crystal  symmetry  case  experiment  theory  remark  result
cubic BaSi₂  -  biaxial ε∥ = +1%, (111) plane  unstrained BaSi2 (P-3m1): volume 25.20 Å³/atom (diffraction)  SG4  -  mean atomic volume 24.8 Å3/atom
MgAg2GeS4  I-42m  -  -  SevenNet-l3i5 (machine-learned potential)  -  mean atomic volume 23.0 Å3/atom
Sn₄PtIr  P4/mmm  biaxial ε∥ = -1.6%, (001) plane  -  PET-OMat-S (machine-learned potential)  -  total energy per atom referenced to zero strain 4.987 meV atom⁻¹; average in-plane stress (tensile positive) -2.161 GPa
Zn₂LiNaAg₂Se₄  C222  -  -  optB88-vdW  -  mh* (harmonic average over directions) 0.786 mₑ
ZnMgSi  F4̄3m  -  -  AM05  -  lowest zone-center optical phonon frequency (negative if imaginary) 246.5 cm-1
SnZnRbKTe₄  I222  -  -  GGA-PBEsol  -  mean atomic volume 33.0 Å3/atom
cubic ZrCaF₆  -  -  highest zone-centre phonon 637 cm⁻¹ (powder, 295 K, micro-Raman)  r2SCAN meta-GGA  without LO-TO splitting  highest optical phonon frequency at Γ 629 cm-1
HfO  P6̄2m  -  -  r2SCAN meta-GGA  -  mean atomic volume 12.4 Å3/atom
AlAgRb₂Br₆  Fm3̄m  -  -  r2SCAN meta-GGA  -  ρ 4.270 g/cm3; mean NN distance 2.802 Å; unit-cell parameter a 10.69 Å; d_avg (Br site to first-shell neighbours) 2.518 Å
VMgI₃Br  C2/m  -  -  rVV10  -  mean atomic volume 32.0 Å3/atom
ZnCs₂F₅  P4/mmm  biaxial ε∥ = -2%, (001) plane  -  DFT-LDA  -  mean atomic volume 18.4 Å3/atom
Zn₃SSe₂  Cc  -  -  GGA-PBEsol  -  formation enthalpy -0.72 eV/atom
CdPb₂I₆  P3̄1m  biaxial ε∥ = -0.75%, (0001) plane  -  PET-OMAD-S+D3(BJ) (machine-learned potential)  -  mean atomic volume 36.0 Å3/atom
CsRbCa2AsSb  P4mm  -  -  r2SCAN+SOC  -  enthalpy of mixing ΔH_mix from the P4mm end members Cs₂Ca₂AsSb and Rb₂Ca₂AsSb 3.166 meV atom⁻¹
AgYSSe  Cmm2  +2.25% axial strain in the [010] direction  -  PET-OMat-S (machine-learned potential)  -  mean atomic volume 23.6 Å3/atom
RbLi2As  R-3m  -  -  MS2  -  mean atomic volume 25.4 Å3/atom